Computed values

LaRhPdGe2 (space group #129) by r²SCAN -> Fermi-surface variation of the superconducting energy gap Δ calculated with r2SCAN 28 %, clean-limit coherence length (r2SCAN) 99 nm, clean-limit London penetration depth (r2SCAN) 59 nm, λ⟨ω²⟩ (r2SCAN) 129 meV², logarithmic moment ω_log of the Eliashberg spectral function at the r2SCAN level 9.5 meV
Hf2GeAs3 (space group #115) by r²SCAN -> mean atomic volume 18.6 Å3/atom
Mg2CdO3 (space group #164) by G₀W₀@r²SCAN -> onset energy of fast electron-initiated impact ionization (G0W0) 12.06 eV, computed G0W0 band gap used for the impact ionization rates 4.40 eV, G0W0 onset energy for rapid impact ionization by hot holes 16.9 eV, G0W0 electron lifetime at 15 eV above the CBM 3.76 fs
La2Ga2Ge3 (space group C2/m) by r²SCAN, Reuss's bound at 300 K -> Reuss bulk modulus KR at 300 K (r2SCAN) 63.7 GPa
Sr2LaNbO6 (space group #14) by HSE -> computed Eg 4.74 eV
spinel manganese chromite by r²SCAN (remark: without scattering by spins) -> phononic thermal conductivity κph parallel to the crystallographic a axis at 300 K from the BTE at the r2SCAN level 30.97 W m-1 K-1, κL along b at 300 K (r2SCAN, phonon BTE) 30.97 W m-1 K-1, c-axis lattice thermal conductivity at 300 K from the Boltzmann transport equation with r2SCAN 30.97 W m-1 K-1, mean κ_lat at 300 K with no phonon–isotope scattering (r2SCAN phonon BTE) 31.33 W m-1 K-1, r2SCAN-BTE phonon thermal conductivity at 300 K, maximised over all directions 30.97 W m-1 K-1
Cd2ScSbO6 (space group #146) by r²SCAN -> total magnetic moment per atom 0.00 μ_B/atom
Be2Si2As3P (space group #5) by r²SCAN -> calculated density 3.73 g/cm^3, decomposition energy (negative if stable) 4 meV atom⁻¹, cohesive energy (E_coh) 3.95 eV/atom
Cs2SnP2 (space group Ibam), gap: HSE06, wavelength: 589, thickness: 500 by r²SCAN with independent particles and HSE06's gap, where absorption reaches 1 per μm (remark: by direct transitions alone, 0.37 eV above the indirect gap) -> optical absorption edge taken at α = 1 μm⁻¹ 2.52 eV
Na2Se2O7 (space group #2) by r²SCAN -> electronic contribution to the dielectric constant from r2SCAN 2.56
TiMo7 (space group #229), (110) face by r²SCAN -> surface energy 2.95 J m-2
monoclinic double perovskite Sr2DyTaO6 by r²SCANh (remark: 4f moments left out) -> total magnetic moment per atom 0.00 μ_B/atom
ThTa2O7 (space group #12) by HSE06, of the electrons alone, at long wavelengths -> n_max − n_min 0.137, real part of the refractive index 2.151
Cs3In2Sb2 (space group Immm), (001) surface by r²SCAN+rVV10 -> workfunction 1.59 eV
Mg4V2O9 (space group #165) by Boltzmann equation in the hybrid HSE06 -> proportion of lattice thermal conductivity due to interband phonon tunnelling at 300 K (Boltzmann transport, HSE06) 19.05 %, lattice thermal conductivity anisotropy ratio κ_max/κ_min at 300 K (BTE, HSE06) 1.19, lowest directional lattice thermal conductivity at 300 K from the Boltzmann transport equation with HSE06 4.56 W m-1 K-1, mean phonon Γ/ω (HSE06, 300 K) 2.9 %, κl,avg (HSE06, T = 300 K) 4.85 W m-1 K-1
Tb2Se3 (terbium(III) selenide) (space group #62) by r²SCAN -> calculated density 7.45 g/cm^3, decomposition energy (negative if stable) 13 meV atom⁻¹
2H-tin(IV) sulfide by Boltzmann equation in r²SCAN+rVV10 -> off-diagonal fraction κOD/κL at 300 K (BTE, r2SCAN) 0.75 %, max-to-min anisotropy ratio of the phonon thermal conductivity at 300 K from r²SCAN BTE calculations 6.95, 300 K lattice thermal conductivity (LTC) in the lowest-κ direction from r2SCAN Boltzmann transport calculations 2.32 W m-1 K-1, r2SCAN Boltzmann-equation mean phonon linewidth relative to frequency at 300 K 1.90 %, isotropically averaged lattice contribution to the thermal conductivity at 300 K (vdW-corrected r2SCAN) 11.54 W m-1 K-1 [observed: SnS2 (P-3m1): thermal conductivity 3.45 W/(m K) (nanostructure, 16 nm, in the basal plane, 295 K, microfabricated thermoelectric measurement platform)]
Pt2PdSi (space group Cmcm) by linear response in r²SCAN -> r2SCAN electron-phonon coupling strength 0.39
Cu2SiTe3 (space group #9), temperature: 600, bands: hse06, carriers: holes, doping: 19 by perturbation theory (r²SCAN) -> electronic contribution to the dielectric constant as entered in AMSET 14.4
orthorhombic calcium zirconium oxide (space group #62) by Boltzmann equation in r²SCAN -> off-diagonal fraction κOD/κL at 300 K (BTE, r2SCAN) 15.44 %, max-to-min anisotropy ratio of the phonon thermal conductivity at 300 K from r²SCAN BTE calculations 1.17, 300 K lattice thermal conductivity (LTC) in the lowest-κ direction from r2SCAN Boltzmann transport calculations 3.96 W m-1 K-1, r2SCAN Boltzmann-equation mean phonon linewidth relative to frequency at 300 K 2.85 %, r2SCAN direction-averaged lattice thermal conductivity κL at 300 K 4.34 W m-1 K-1 [observed: thermal conductivity 4.6 W/(m K) (commercial dielectric ceramic grade)]
Ga (space group C2/c), (021) surface by r²SCAN -> workfunction 4.04 eV [observed: Ga (Cmce): work function 4.32 eV (polycrystal, photoelectric effect)]
Cu2HgSiTe2S2 (space group #5) by HSE -> computed direct gap Eg^dir 1.08 eV, computed band gap with SOC 1.01 eV, calculated density 5.94 g/cm^3, decomposition energy (negative if stable) 74 meV atom⁻¹
Nb2PtTe6 (space group #12) by r²SCAN+rVV10 -> computed Eg 0.00 eV
CaTe (calcium telluride) (space group #216) by HSE -> ΔHf -1.59 eV/atom [observed: CaTe (B1, Fm-3m): formation enthalpy -263.6 kJ/mol, or -1.366 eV/atom (298.15 K)]
YZr2N3 (space group #71), (010) face by r²SCAN -> workfunction 1.78 eV
HfPtAu (space group #129) by r²SCAN -> total magnetic moment per atom 0.00 μ_B/atom
Be2SnGeP4 (space group I-4) by Boltzmann equation in the hybrid HSE06 -> proportion of lattice thermal conductivity due to interband phonon tunnelling at 300 K (Boltzmann transport, HSE06) 0.00 %, lattice thermal conductivity anisotropy ratio κ_max/κ_min at 300 K (BTE, HSE06) 1.16, lowest directional lattice thermal conductivity at 300 K from the Boltzmann transport equation with HSE06 37.72 W m-1 K-1, average phonon linewidth as a percentage of frequency at 300 K from a BTE calculation at the HSE06 level 0.20 %, κl,avg (HSE06, T = 300 K) 41.9 W m-1 K-1
CuC2S2O6F6 (copper(II) trifluoromethanesulfonate) (space group #2) by r²SCAN+U+rVV10 -> calculated density 2.89 g/cm^3, decomposition energy (negative if stable) 129 meV atom⁻¹
CaFe4Al8 (space group #139) by r²SCAN -> total magnetic moment per atom 0.61 μ_B/atom
CuAl3As2Se2 (space group P-4m2) by HSE -> ΔHf -0.70 eV/atom
In5SnSb3Te (space group P1) by Boltzmann equation in r²SCAN+rVV10 -> proportion of κ_lat due to interband phonon tunnelling at 300 K (r2SCAN with vdW interactions) 1.87 %, r2SCAN+vdW average phonon linewidth-to-frequency ratio at 300 K 1.4 %
Pr2Ti2O7 (space group Fd-3m) by r²SCAN -> mean atomic volume 12.7 Å3/atom